First-principles data

MgGa2Se4 (magnesium gallium selenide) (space group I-4, No. 82)
functional: HSEsol
calculated band gap: 2.91 eV
lab value: band gap = 2.96 eV (defect chalcopyrite-like, tetragonal, powder, 300 K, UV-Vis-NIR diffuse reflectance)

SbSBr3Cl6 (space group R-3m)
functional: r2SCAN+D4
calculated band gap: 1.58 eV

Tl4ZnTe3 (space group Iba2)
functional: r2SCAN+rVV10
calculated band gap: 0.66 eV

Na3Cr2Ti3O10 (space group P2/m, No. 10)
functional: r2SCAN+U
calculated band gap: 1.78 eV